First-principles data

r2SCAN+rVV10 run on Au2InAlTe4 (I-4) finished: shear modulus = 17.5 GPa, Young's modulus = 47.5 GPa, Poisson ratio = 0.36, density = 6.98 g/cm³, hydrostatic bulk modulus = 55.2 GPa, universal anisotropy index = 0.86
r2SCAN run on CeReB4 (Pbam) finished: shear modulus = 203 GPa, Young's modulus = 475 GPa, Poisson ratio = 0.17, density = 9.58 g/cm³, hydrostatic bulk modulus = 241 GPa, universal anisotropy index = 0.04
r2SCAN+rVV10 run on NaCl-type PuBi finished: shear modulus = 25.2 GPa, Young's modulus = 65.0 GPa, Poisson ratio = 0.29, density = 11.2 g/cm³, hydrostatic bulk modulus = 51.8 GPa, universal anisotropy index = 4.3; vs experiment: density 11.62 g/cm³ (NaCl type, X-ray density, X-ray diffraction), bulk modulus 61 GPa (NaCl type)
r2SCAN run on CsCl-type HfOs finished: shear modulus = 131 GPa, Young's modulus = 331 GPa, Poisson ratio = 0.27, density = 17.9 g/cm³, hydrostatic bulk modulus = 237 GPa, universal anisotropy index = 0.10
r2SCAN+rVV10 run on SiTe2 (P2_1/c) finished: shear modulus = 8.0 GPa, Young's modulus = 20.5 GPa, Poisson ratio = 0.27, density = 4.66 g/cm³, hydrostatic bulk modulus = 14.5 GPa, universal anisotropy index = 6.3; vs experiment: SiTe2 (CdI2 type, P-3m1): density 4.39 g/cm³ (pycnometry)
r2SCAN+rVV10 run on H2SeO3 (P2_12_12_1) finished: shear modulus = 13.6 GPa, Young's modulus = 34.1 GPa, Poisson ratio = 0.26, density = 3.27 g/cm³, hydrostatic bulk modulus = 21.9 GPa, universal anisotropy index = 1.2; vs experiment: density 3 g/cm³ (288 K)
r2SCAN run on Hf3ZrSb2P2 (P3m1) finished: shear modulus = 75.3 GPa, Young's modulus = 188 GPa, Poisson ratio = 0.25, density = 9.33 g/cm³, hydrostatic bulk modulus = 126 GPa, universal anisotropy index = 0.74
r2SCAN+U run on FeSiF6 (P-1) finished: shear modulus = 26.3 GPa, Young's modulus = 62.7 GPa, Poisson ratio = 0.19, density = 3.59 g/cm³, hydrostatic bulk modulus = 29.7 GPa, universal anisotropy index = 3.4
r2SCAN run on La3Al4Ge2 (C2/m) finished: shear modulus = 55.1 GPa, Young's modulus = 132 GPa, Poisson ratio = 0.20, density = 5.09 g/cm³, hydrostatic bulk modulus = 70.0 GPa, universal anisotropy index = 0.27
r2SCAN run on NiPd6Zn (P4/mmm) finished: shear modulus = 49.3 GPa, Young's modulus = 135 GPa, Poisson ratio = 0.37, density = 11.1 g/cm³, hydrostatic bulk modulus = 176 GPa, universal anisotropy index = 1.5
r2SCAN run on K2CuF4 (I4/mmm) finished: shear modulus = 18.5 GPa, Young's modulus = 49.1 GPa, Poisson ratio = 0.33, density = 3.39 g/cm³, hydrostatic bulk modulus = 46.0 GPa, universal anisotropy index = 0.26; vs experiment: density 3.29 g/cm³; K2CuF4 (tetragonal): shear modulus 20.28 GPa (298 K, Hill average of measured single-crystal constants, Brillouin scattering), Poisson's ratio 0.272 (298 K, Hill average of single-crystal constants, Brillouin scattering), bulk modulus 37.63 GPa (298 K, adiabatic, Hill average of measured single-crystal constants, Brillouin scattering)
r2SCAN run on Fe5Co6Si (Immm) finished: shear modulus = 120 GPa, Young's modulus = 300 GPa, Poisson ratio = 0.25, density = 8.09 g/cm³, hydrostatic bulk modulus = 204 GPa, universal anisotropy index = 0.46
r2SCAN run on Ho3CuSiS7 (P6_3) finished: shear modulus = 38.4 GPa, Young's modulus = 98.5 GPa, Poisson ratio = 0.28, density = 5.67 g/cm³, hydrostatic bulk modulus = 74.2 GPa, universal anisotropy index = 0.50
r2SCAN run on Y3Pt7Au2 (R-3m) finished: shear modulus = 53.2 GPa, Young's modulus = 145 GPa, Poisson ratio = 0.36, density = 15 g/cm³, hydrostatic bulk modulus = 175 GPa, universal anisotropy index = 1.0
r2SCAN run on Bi2O(SO4)2 (P-1) finished: shear modulus = 26.2 GPa, Young's modulus = 65.4 GPa, Poisson ratio = 0.25, density = 5.84 g/cm³, hydrostatic bulk modulus = 41.9 GPa, universal anisotropy index = 0.66
r2SCAN run on scheelite-type LuVO4 (I41/a) finished: shear modulus = 67.1 GPa, Young's modulus = 177 GPa, Poisson ratio = 0.32, density = 7.09 g/cm³, hydrostatic bulk modulus = 164 GPa, universal anisotropy index = 0.43; vs experiment: LuVO4 (I41/amd): bulk modulus 147 GPa (powder, high-pressure X-ray diffraction in methanol-ethanol); LuVO4 (zircon type, I41/amd): density 6.23 g/cm³
r2SCAN+U run on ScV(PO4)2 (C2/m) finished: shear modulus = 66.8 GPa, Young's modulus = 167 GPa, Poisson ratio = 0.25, density = 3.51 g/cm³, hydrostatic bulk modulus = 103 GPa, universal anisotropy index = 0.55
r2SCAN run on Hf2Ga (I4/mcm) finished: shear modulus = 71.0 GPa, Young's modulus = 179 GPa, Poisson ratio = 0.26, density = 12.1 g/cm³, hydrostatic bulk modulus = 125 GPa, universal anisotropy index = 0.34
r2SCAN run on Rb2SrCeO4 (P2/m) finished: shear modulus = 37.7 GPa, Young's modulus = 95.9 GPa, Poisson ratio = 0.27, density = 5.12 g/cm³, hydrostatic bulk modulus = 69.2 GPa, universal anisotropy index = 0.60
r2SCAN run on HfTiFe2 (P4/mmm) finished: shear modulus = 106 GPa, Young's modulus = 268 GPa, Poisson ratio = 0.27, density = 10 g/cm³, hydrostatic bulk modulus = 191 GPa, universal anisotropy index = 0.38
r2SCAN run on Sc5Pt4Al (P4/mmm) finished: shear modulus = 43.7 GPa, Young's modulus = 118 GPa, Poisson ratio = 0.34, density = 9.49 g/cm³, hydrostatic bulk modulus = 125 GPa, universal anisotropy index = 0.95
r2SCAN run on Mg2In (Pmmn) finished: shear modulus = 19.7 GPa, Young's modulus = 51.7 GPa, Poisson ratio = 0.31, density = 3.99 g/cm³, hydrostatic bulk modulus = 45.6 GPa, universal anisotropy index = 0.30
r2SCAN run on YbOs2Al10 (Cmcm) finished: shear modulus = 77.7 GPa, Young's modulus = 194 GPa, Poisson ratio = 0.24, density = 6.52 g/cm³, hydrostatic bulk modulus = 126 GPa, universal anisotropy index = 0.15
r2SCAN run on Yb2Sn2O7 (Fd-3m) finished: shear modulus = 103 GPa, Young's modulus = 261 GPa, Poisson ratio = 0.27, density = 8.41 g/cm³, hydrostatic bulk modulus = 186 GPa, universal anisotropy index = 0.05; vs experiment: bulk modulus 192.2 GPa (powder, ultrasonic resonance)